[rev-vdW-DF2] cubic WC: electronic DOS in a window of about ±0.2 eV centered on the Fermi energy = 0.537 states/eV per atom
[rigid-ion Morse (force field)] BaSrZr2O6 [Amm2], -3% biaxial strain in the (100) plane (remark: doubtful): energy relative to the unstrained structure = 40.46 meV per atom, avg. in-plane stress (+ = tension) = -16.07 GPa
[MACE-MPA-0 (machine-learned potential)] Sc5B2N7 [C2/m, No. 12]: formation energy from the elements = -1.18 eV per atom
[PET-OMat-S (machine-learned potential)] RhRu11 [Amm2, No. 38] (remark: without LO-TO splitting): highest optical phonon frequency at Γ = 259 cm⁻¹
[PBEsol] ordered Hf0.25Zr0.75O2 [C2/m, No. 12], uniaxial strain ∥ [010]: -3%: energy relative to the unstrained structure = 13.87 meV per atom, stress along the uniaxial loading direction (positive for tension) = -11.65 GPa
[HSE06@PBE] InP [R-3m, No. 166]: computed minimum direct energy gap = 1.115 eV [measured: InP (cubic (-43m), F-43m): band gap = 1.35 eV]
[rigid-ion Morse (force field)] argutite (GeO2), uniaxial strain ∥ [100]: +1.6% (remark: without LO-TO splitting): highest optical phonon frequency at Γ = 963 cm⁻¹ [measured: unstrained GeO2 (rutile-type, P42/mnm): highest zone-centre phonon = 873 cm⁻¹ (300 K, micro-Raman spectroscopy)]
[PBEsol] NiO [P42/mmc], -1% uniaxial strain along [100]: volume per atom = 9.5 Å³/atom [measured: unstrained NiO (Fm-3m): volume = 9.12 Å³/atom (diffraction)]